Benchmark for YbVO3 (Pnma)

Volume. Calculations give 10.86 Å³/atom with DFT (r2SCAN), 10.96 Å³/atom with r2SCAN+U, 11.31 Å³/atom with PET-OMat-S (machine-learned potential) and 10.59 Å³/atom with DFT (PBEsol). In the lab it is 10.99 Å³/atom (diffraction).